First-principles data

## monoclinic Nb1 O4 Y1 (P2/c), at a pressure of 5 GPa
CAM-B3LYP results
calculated smallest direct gap: 8.603 eV
measured: Nb1 O4 Y1 (C2/c) at ambient pressure: band gap = 4.1 eV (powder, absorption edge and luminescence excitation)

## monoclinic Al2 In2 N1 P3 (C2)
GGA-PBEsol results
calculated smallest direct gap: 0.541 eV

## InGaP2 (P3m1), at 1 GPa
r²SCAN results
calculated smallest direct gap: 1.084 eV
measured: Ga0.5In0.5P (alloy, F-43m) at ambient pressure: band gap = 1.9 eV (298 K, direct, random alloy (disordered Ga/In))

## ilmenite-type ZnSnO3 (R-3), +3% biaxial strain in the (0001) plane, other dimensions held
GLLB-SC results
calculated smallest direct gap: 3.148 eV
measured: unstrained ZnSnO3 (R-3): band gap = 3.7 eV (powder, optical absorption)